{"formula": "orthorhombic Pb2SeTe (110)", "sg": "Pmn2_1", "case": "thickness t = 12.6 Å", "xc": "MS2", "remark": "doubtful: the cells may differ in a second way, such as a distortion that only some of them made, so their differences needn't come from the stated change", "calculated VBM–CBM gap [eV]": 0.68, "lab value": "bulk PbSe0.5Te0.5 (alloy, Fm-3m): band gap = 0.3 eV (300 K, optical gap)"}
{"formula": "Hf2SnSe5Te", "sg": "Cm", "xc": "DFT (LDA)", "calculated VBM–CBM gap [eV]": 0.00}
{"formula": "orthorhombic HgCd2SSe2 (010)", "sg": "Cmc2_1", "case": "thickness t = 11.0 Å", "xc": "sX-LDA", "calculated VBM–CBM gap [eV]": 1.55}
{"formula": "Ti2VSn2S10", "sg": "C2/m", "case": "sheet, 1 layer", "xc": "PBEsol+DMFT", "calculated VBM–CBM gap [eV]": 0.00}
{"formula": "orthorhombic ZrCaN2", "sg": "Imma", "xc": "DFT (r2SCAN)", "calculated VBM–CBM gap [eV]": 0.00}
{"formula": "monoclinic Mo3TaS6Te2", "sg": "Cm", "xc": "rVV10", "calculated VBM–CBM gap [eV]": 0.00}
{"formula": "tetragonal ZnNi4 (110)", "sg": "I4/m", "case": "thickness t = 11.7 Å", "xc": "hybrid DFT (HSE06)", "calculated VBM–CBM gap [eV]": 0.00}
{"formula": "trigonal Al2ZnAu2La (11-20)", "sg": "P-3m1", "case": "thickness t = 8.8 Å", "xc": "DFT (r2SCAN)", "calculated VBM–CBM gap [eV]": 0.00}